Simulation summary

monoclinic NaIn₂GaI₄ in P2/m was studied in evGW0@PBEsol, where its calculated minimum direct band gap equals 2.176 eV.

ZnAlB4 in Immm was studied in PBEsol, where its ΔE_f equals 0.09 eV/atom.

monoclinic Ca₂LaTaO₆ in C2/m was studied in r2SCAN+D3(BJ), where its one-third of the trace of the high-frequency dielectric tensor equals 4.120 and its long-wavelength refractive index n_∞ averaged over polarisation directions equals 2.030.

tetragonal In₅GaAs₆ in P4̄m2 was studied in PBEsol, where its ΔE_f equals -0.20 eV/atom.

orthorhombic LiNi₂AsP in Cmcm was studied in r2SCAN, where its polycrystalline longitudinal sound velocity equals 5.203 km s⁻¹, its speed of sound (shear waves, polycrystal) equals 2.391 km s⁻¹ and its Debye characteristic temperature from elastic data equals 333.5 K.

Ru4HfSi3 in Im-3m was studied in PET-OMAD-S (machine-learned potential), where its modulus of rigidity (Hill average) equals 122.1 GPa, its E_Hill equals 314.2 GPa, its frequency of the highest optical mode at Γ in the computed cell equals 296.6 cm-1, its energy of mixing ΔE_mix (reference states: RuSi and RuHf, both in space group Pm3̄m) equals -11.26 meV per atom, its ν (Hill average) equals 0.287 and its polycrystalline longitudinal sound velocity equals 6.268 km s⁻¹.

rhombohedral Ca₂BiIO₆ in R3 was studied in GAM, where its ε_s equals 14.1.

Cs2Li3At5 in C2/m (+1.2% biaxial strain in the (100) plane) was studied in HSE06, where its maximum first-shell bond length around astatine equals 2.872 Å and its strain perpendicular to the (100) plane equals -1.111 %.

Within PBEsol, monoclinic Ti₂Cu₃ in C2/m is found to have a polycrystalline longitudinal sound velocity of 5.444 km s⁻¹, a speed of sound (shear waves, polycrystal) of 2.598 km s⁻¹ and a Debye characteristic temperature from elastic data of 366.3 K.

Within optPBE-vdW, orthorhombic ScZr₄In in Cmmm is found to have a ΔE_f of -0.15 eV/atom.

Within rev-vdW-DF2, Ga3BNSb3 in Cm is found to have a calculated E_gap of 0.00 eV.

Within SevenNet-0 (machine-learned potential), Ti2ZnAl in P4/mmm is found to have a min. optical phonon freq. at Γ (imag. as negative) of 137.2 cm-1.

orthorhombic YSc₂GaN₄ in Cmmm (-0.8% biaxial strain in the (001) plane) was studied in PBEsol (remark: without LO-TO splitting), where its highest optical phonon frequency at Γ equals 620 cm-1.

monoclinic ZnHg₃SSeTe₂ in Cm was studied in PBEsol, where its speed of sound (shear waves, polycrystal) equals 1.469 km s⁻¹ and its Debye characteristic temperature from elastic data equals 160.4 K.

hexagonal Ni₃In₂Sn in P6/mmm was studied in HSE06, where its atomic volume equals 16.9 Å³ per atom.

Na5HBr3F in Cm was studied in HSE06, where its atomic volume equals 22.0 Å³ per atom.

Within vdW-DF, cubic RhAsSe in P2₁3 (+1.5% biaxial strain in the (111) plane) is found to have a calculated E_gap of 0.74 eV.

orthorhombic V₂TaSn in Cmcm (-1.5% biaxial strain in the (001) plane) was studied in HSE06, where its calculated E_gap equals 0.00 eV.

orthorhombic Pb₂SnS₃ in Immm (+1.5% biaxial strain in the (010) plane, other dimensions held) was studied in HSE06, where its mean distance to the closest neighbouring atom equals 2.961 Å, its shortest Pb nearest-neighbour distance equals 2.962 Å and its maximum first-shell bond length around lead equals 3.045 Å.

TaMo6 in R-3m (+2% biaxial strain in the (0001) plane, other dimensions held) was studied in PBEsol (remark: without LO-TO splitting), where its highest optical phonon frequency at Γ equals 222 cm-1.

trigonal Ta₂VSi₂C₅ in P3m1 was studied in PBEsol, where its atomic volume equals 11.8 Å³ per atom.

NiMgGe in P4/nmm (on the lattice of NiAlGe) was studied in LDA, where its average DOS within approximately ±0.2 eV of the Fermi level equals 0.490 states/eV per atom.

rhombohedral Y₃AlN₄ in R3m was studied in PBEsol, where its ΔE_f equals -1.34 eV/atom.

Within r2SCAN+SOC, tetragonal LaRu₂Si₂N in I4/mmm is found to have a ΔE_f of -1.03 eV/atom.

Within r2SCAN, tetragonal ScInAl₂N₄ in P4̄m2 (-1.2% biaxial strain in the (100) plane) (remark: without LO-TO splitting) is found to have a highest optical phonon frequency at Γ of 767 cm-1.

Within r2SCAN, BaGaSi in P-6m2 (on the lattice of BaCuSi) is found to have a mean distance to the closest neighbouring atom of 2.758 Å and a Ga-site bond length averaged over the 3 nearest neighbours of 2.398 Å.

LuGa3Al2 in P-3m1 was studied in r2SCAN, where its calculated E_gap equals 0.00 eV.

Within PBE0, tetragonal CdZnSi₂As₄ in I4̄ (+1% biaxial strain in the (100) plane) is found to have a calculated E_gap of 2.25 eV.

monoclinic Sr₂SnSiGe in Pm was studied in HSE06, where its bulk modulus B_0 equals 38 GPa.

Within vdW-DF3-opt1, orthorhombic KVBrCl₅ in Imm2 is found to have a ΔE_f of -1.41 eV/atom.

In experiments on unstrained ScSe (Fm-3m), the volume is 20.09 Å³/atom (diffraction). rock-salt ScSe in Fm3̄m (+1.5% biaxial strain in the (110) plane) was studied in LDA, where its atomic volume equals 19.4 Å³ per atom.

Within PET-OMAD-S (machine-learned potential), tetragonal Ca₄GeS₅ in I4 is found to have an atomic volume of 22.0 Å³ per atom.